According to DFT-HSE06, SnHgCu₂S₄ [I-42m, no. 121] (under uniaxial strain of +1% in the [110] direction) has a computed energy gap of 0.70 eV. In the lab, unstrained SnHgCu2S4 (I-42m) shows a band gap of 0.83 eV (powder, UV/Vis/NIR diffuse reflectance).

According to DFT-r2SCAN, Zn₄CaBa₃Ge₄ [C2/m, no. 12] has a volume per atom of 26.2 Å³ per atom.

According to DFT-PBEsol, RuSi₂ [I4/mcm, no. 140] has a density of electronic states g(E) within roughly 0.2 eV on either side of the Fermi level of 0.427 states/eV per atom.

According to DFT-r2SCAN, Sc₂InLaTe₂ [P4mm, no. 99] has a density of electronic states g(E) within roughly 0.4 eV on either side of the Fermi level of 0.869 states/eV per atom and a frequency of the highest optical mode at Γ in the computed cell of 258.5 1/cm.